Simulation summary

* CdSnSeTe (space group P4mm, tetragonal): PBEsol atomic volume 26.7 A^3/atom
* GaInSe2 (space group P4/mmm, tetragonal): r²SCAN atomic volume 23.0 A^3/atom
* rocksalt NdS: PBE atomic volume 24.2 A^3/atom [experiment: volume 22.92 Å³/atom (diffraction)]
* TiZrN2 (space group R-3m, rhombohedral), (0001) biaxial strain, ε = +1.5%: PBEsol atomic volume 10.8 A^3/atom
* ZrWTe8 (space group P422): PET-MAD-S 1.6 (machine-learned potential) atomic volume 30.8 A^3/atom
* Nb4CN3 (space group Cmmm, orthorhombic): PBE atomic volume 11.1 A^3/atom
* Al2GaScN4 (space group P-42m, tetragonal), under 15 GPa: LDA atomic volume 10.6 A^3/atom
* Ru3ZrC (space group Pm-3m, cubic), under 4 GPa: r²SCAN atomic volume 13.3 A^3/atom
* Mo2SSe3 (space group P2/m): MACE-MPA-0+D3(BJ) (machine-learned potential) atomic volume 19.6 A^3/atom
* ZnCdSrAs2 (space group P3m1, trigonal), (0001) biaxial strain, ε = +3%: PBEsol atomic volume 24.4 A^3/atom
* beta-MnO2 (space group P42/mnm, tetragonal): PET-OMat-S (machine-learned potential) (remark: not the ground state) atomic volume 9.8 A^3/atom [experiment: volume 9.25 Å³/atom (diffraction)]
* monoclinic In2Ge2O7, under uniaxial strain of +0.8% in the [100] direction: PET-OMat-S (machine-learned potential) atomic volume 13.5 A^3/atom [experiment: unstrained In2Ge2O7 (C2/m): volume 12.54 Å³/atom (diffraction)]